AgCu2PS4 (Pmn21), I substituting for S (site 2 of 3), 1 in 16 by HISS → calculated widest DOS gap near the Fermi level EF 1.328 eV, calculated HOMO-LUMO gap 1.328 eV, net spin magnetisation per cell 1 Bohr magnetons, largest atomic spin magnetic moment 0.259 Bohr magnetons
monoclinic indium niobate (InNbO4) (#13), Li_In defect, 1 in every 8 substituted by LDA → calculated widest DOS gap near the Fermi level EF 3.074 eV, calculated HOMO-LUMO gap 0.084 eV
Ga5AlAs5Sb (Cm) by PBEsol → calculated widest DOS gap near the Fermi level EF 0.408 eV, calculated HOMO-LUMO gap 0.408 eV
H4CoO2Br2 (C2/m) by SOGGA11-X (remark: doubtful) → calculated widest DOS gap near the Fermi level EF 6.545 eV
trigonal Cl3Li6N (#164) by r2SCAN → calculated widest DOS gap near the Fermi level EF 2.582 eV, calculated HOMO-LUMO gap 2.582 eV
rutile SnO2 (P42/mnm), Mn substituting for Sn, 1 in 8 by r2SCANh → calculated widest DOS gap near the Fermi level EF 2.211 eV, calculated HOMO-LUMO gap 2.211 eV, net spin magnetisation per cell 3 Bohr magnetons, largest atomic spin magnetic moment 2.957 Bohr magnetons; vs experimental value: undoped SnO2 (rutile, P42/mnm): band gap 3.8 eV (powder, UV-vis-NIR diffuse reflectance)
orthorhombic Cl17PW6 (#44), V_Cl^{0} defect (site 6 of 8), supercell of 24 atoms by HSE06 (remark: doubtful: the cells may be in different spin or electronic states, so their differences needn't come from the stated change) → calculated widest DOS gap near the Fermi level EF 0.884 eV, calculated HOMO-LUMO gap 0.884 eV
diamond cubic Si (Fd-3m) by evGW0@r2SCAN → calculated widest DOS gap near the Fermi level EF 1.028 eV, calculated HOMO-LUMO gap 1.028 eV; vs experimental value: band gap 1.1 eV (diamond cubic)
rhombohedral potassium yttrium indium chloride KYIn2Cl6 (#146), V_Cl^{0} defect (site 1 of 2), supercell of 30 atoms by HSE06 → calculated widest DOS gap near the Fermi level EF 2.535 eV, calculated HOMO-LUMO gap 1.022 eV, net spin magnetisation per cell 1 Bohr magnetons, largest atomic spin magnetic moment 0.121 Bohr magnetons
spinel magnesium orthogermanate, B_Ge defect, 1 in every 8 substituted by PBEsol → calculated widest DOS gap near the Fermi level EF 2.950 eV, calculated HOMO-LUMO gap 0.000 eV; vs experimental value: Mg2GeO4 (spinel, Fd-3m): optical gap 5.1 eV (film, spectroscopic ellipsometry)
GeSi3 (P31m) by MS2 → calculated widest DOS gap near the Fermi level EF 0.842 eV, calculated HOMO-LUMO gap 0.842 eV
CsMnF4 (P4/n), Zn substituting for Mn, 1 in 4 by HSE06 → calculated widest DOS gap near the Fermi level EF 3.619 eV, calculated HOMO-LUMO gap 3.619 eV, net spin magnetisation per cell 11 Bohr magnetons, largest atomic spin magnetic moment 3.426 Bohr magnetons
orthorhombic perovskite yttrium scandate, Ti_Sc defect, 1 in every 8 substituted by CAM-B3LYP (remark: doubtful) → calculated widest DOS gap near the Fermi level EF 6.184 eV; vs experimental value: YScO3 (amorphous): band gap 6.0 eV (film)
rhombohedral cadmium mercury sulfide CdHgS2 (#160), Al_Hg defect, 1 in every 7 substituted by r2SCAN → calculated widest DOS gap near the Fermi level EF 0.711 eV, calculated HOMO-LUMO gap 0.000 eV
tetragonal Ge2SiSn (#115), Sn_Si^{0} defect, supercell of 32 atoms by HSE06 → calculated widest DOS gap near the Fermi level EF 0.524 eV, calculated HOMO-LUMO gap 0.524 eV
scheelite-type barium tungstate, Hf_W defect, 1 in every 4 substituted by PBEsol → calculated widest DOS gap near the Fermi level EF 4.132 eV, calculated HOMO-LUMO gap 0.000 eV
orthorhombic AlAs2Ga3P2 (#38), Ge_As defect, 1 in every 8 substituted by HSE06 → calculated widest DOS gap near the Fermi level EF 1.333 eV, calculated HOMO-LUMO gap 0.000 eV
ReO3-type tungsten(VI) oxide, Te_W defect, 1 in every 8 substituted by mBJ → calculated widest DOS gap near the Fermi level EF 1.579 eV, calculated HOMO-LUMO gap 1.579 eV; vs experimental value: undoped WO3 (phase not stated): band gap 2.7 eV (indirect, approximate)
trigonal AsBr6CdTl (#149) by DD-PBE0 → calculated widest DOS gap near the Fermi level EF 3.758 eV, calculated HOMO-LUMO gap 3.758 eV
monoclinic Al3As5In3P (#6), Si_As defect (site 3 of 5), 1 in every 10 substituted by r2SCAN (remark: doubtful: the moment doesn't fit the electron count, so bands are partly filled on this k-mesh) → calculated widest DOS gap near the Fermi level EF 0.782 eV, calculated HOMO-LUMO gap 0.000 eV
Ge2Sb4S3Te5 (Cm), Se substituting for S (site 1 of 3), 1 in 9 by B3PW91 (remark: doubtful) → calculated widest DOS gap near the Fermi level EF 0.440 eV, calculated HOMO-LUMO gap 0.440 eV
molybdenum(VI) oxide-II, Mg_Mo defect, 1 in every 8 substituted by r2SCAN+rVV10 → calculated widest DOS gap near the Fermi level EF 2.066 eV, calculated HOMO-LUMO gap 2.066 eV; vs experimental value: undoped MoO3 (Pnma): optical gap 3.1 eV (commercial sample, approximate, optical absorption edge)
tetragonal AgAlGeO4 (#82), Pb_Al defect, 1 in every 5 substituted by TASK → calculated widest DOS gap near the Fermi level EF 2.306 eV, calculated HOMO-LUMO gap 0.402 eV
rhombohedral cesium yttrium indium chloride CsYIn2Cl6 (#146), Y_In^{0} defect (site 2 of 2), supercell of 30 atoms by HSE06 → calculated widest DOS gap near the Fermi level EF 2.502 eV, calculated HOMO-LUMO gap 0.864 eV, net spin magnetisation per cell 2 Bohr magnetons, largest atomic spin magnetic moment 0.583 Bohr magnetons